1. chalcopyrite silver aluminum sulfide, -1% uniaxial strain along [001]: vdW-DF-C09 V/N 21.0 Å^3/atom [measured: unstrained AgAlS2 (I-42d): volume = 20.80 Å³/atom (diffraction)]
2. Mg2Zn2S3Te (P3m1): evGW0@r2SCAN computed direct gap Eg,dir 1.856 eV
3. MgCa₂Se₃ (Immm, orthorhombic): r2SCANh computed direct gap Eg,dir 3.818 eV
4. Sr2Au (I4/mcm): SCAN computed band gap 0.00 eV